First-principles data

At the mBEEF level, Co2N in Pnnm (+2.4% biaxial strain in the (001) plane) shows a volume per atom of 8.9 A^3/atom. Measurements on unstrained Co2N (Pnnm) find a volume of 9.52 Å³/atom (diffraction).
According to TASK, As1 B2 Cs6 P3 in #1 (remark: doubtful) has a hole conductivity effective mass (directional harmonic mean) of 2.525 mₑ.
According to GFN1-xTB (tight binding), Si2Ge3C in Imm2 (+1.5% shear strain between [010] and [100]) has a calculated Eg of 0.00 eV.
According to DFT-HSE06, Al3 Ni2 in #194 (remark: doubtful: it includes the strain energy of another functional's geometry) has an E_form of -0.37 eV atom⁻¹. When Al3 Ni2 (P-3m1) is measured, the formation enthalpy is -67.5 kcal/mol, or -0.585 eV/atom (298 K).
According to optB88-vdW, Ca1 Ga2 Pb1 Pd1 in #107 has an E_form of -0.45 eV atom⁻¹.
At the DFT-PBEsol level, Mo1 Ta1 Zn4 in #216 (same cell size and shape as ZrMoZn4) shows a N(E) within ~0.2 eV of EF of 0.446 states/eV per atom, a polarization-averaged intraband plasma energy of 3.292 eV and a bulk resistivity × MFP, directional mean of 16.93 10⁻¹⁶ Ω m².
According to DFT (LDA), As2 Cd1 in #98 (biaxial ε∥ = -2%, (001) plane) has an energy difference ΔE with respect to the unstrained lattice of 3.917 meV atom⁻¹ and an avg. in-plane stress (+ = tension) of -1.310 GPa.
According to PBEsol+SOC, Cu1 Mn1 in #123 (same cell size and shape as MnPd) has a magnetization M of 0.00 μ_B/atom.
At the DFT-r2SCAN level, PtNiAl2 in Fm-3m shows a volume per atom of 13.1 A^3/atom.
At the MACE-MPA-0 (machine-learned potential) level, Cd1 S7 Zn6 in #160 shows a volume per atom of 21.0 A^3/atom.
At the DFT-r2SCAN level, Cu3Ni4Ge2 in P-3m1 shows an E_form of -0.12 eV atom⁻¹.
According to DFT-r2SCAN, Al2PBi in I-42d has a calculated minimum direct energy gap of 1.196 eV.
According to DFT-HSE06, As1 Cu1 Na1 O4 in #82 has a calculated Eg of 3.87 eV.
According to DFT-PBEsol, Ba2SrCaSb2 in P-4m2 (remark: without LO-TO splitting) has a highest optical phonon frequency at Γ of 172 1/cm.
According to DFT-PBEsol, Al2 Bi1 O8 Sb1 in #65 has a CBM effective mass of 0.19 mₑ.
At the DFT-HSE06 level, Ge1 Nb1 Rh1 in #216 (remark: doubtful: it includes the strain energy of another functional's geometry) shows an E_form of -0.79 eV atom⁻¹.
According to PET-MAD-S 1.6 (machine-learned potential), ordered Si1.5Ge0.5C in #119 (biaxial ε∥ = +3%, (100) plane) has an energy difference ΔE with respect to the unstrained lattice of 22.57 meV atom⁻¹ and an avg. in-plane stress (+ = tension) of 8.901 GPa.
At the DFT-HSE06 level, Pt1 Ru1 in #51 shows a N(E) within ~0.2 eV of EF of 1.015 states/eV per atom and a Fermi-surface average of vF of 3.803 10⁵ m/s.
At the PET-OMat-S+D3(BJ) (machine-learned potential) level, Ga7NP3As3 in R3m shows a volume per atom of 20.1 A^3/atom.
At the DFT-HSE06 level, ordered MnS0.5Te0.5 in #31 (at a pressure of 1.5 GPa) shows a magnetization M of 2.50 μ_B/atom.
According to DFT-r2SCAN, Cr1 Mo1 V2 in #225 has a compression modulus of 234 GPa.
At the r2SCAN+rVV10 level, In3 La4 Pt1 in #25 shows a volume per atom of 30.4 A^3/atom.
At the r2SCAN+rVV10 level, Ba2 F6 Sr1 in #71 shows a volume per atom of 18.3 A^3/atom.
According to r2SCAN+D3(BJ)-ATM, Sr2ScTaO6 in R-3 has a total (electronic + ionic) dielectric constant of 38.2.